Benchmark for K2SnTe3 (Cmce)

### Volume
| source | value | notes |
|---|---|---|
| expt. | 36.01 Å³/atom | 170 K, diffraction |
| HSE06 | 37.32 Å³/atom | calculated |
| PET-OMAD-S (machine-learned potential) | 34.98 Å³/atom | calculated |
| PBE+D3 | 36.69 Å³/atom | calculated |
| PBE | 37.76 Å³/atom | calculated |
| MACE-MPA-0 (machine-learned potential) | 39.05 Å³/atom | calculated |
| r²SCAN | 37.11 Å³/atom | calculated |
| r2SCAN+rVV10 | 35.72 Å³/atom | calculated |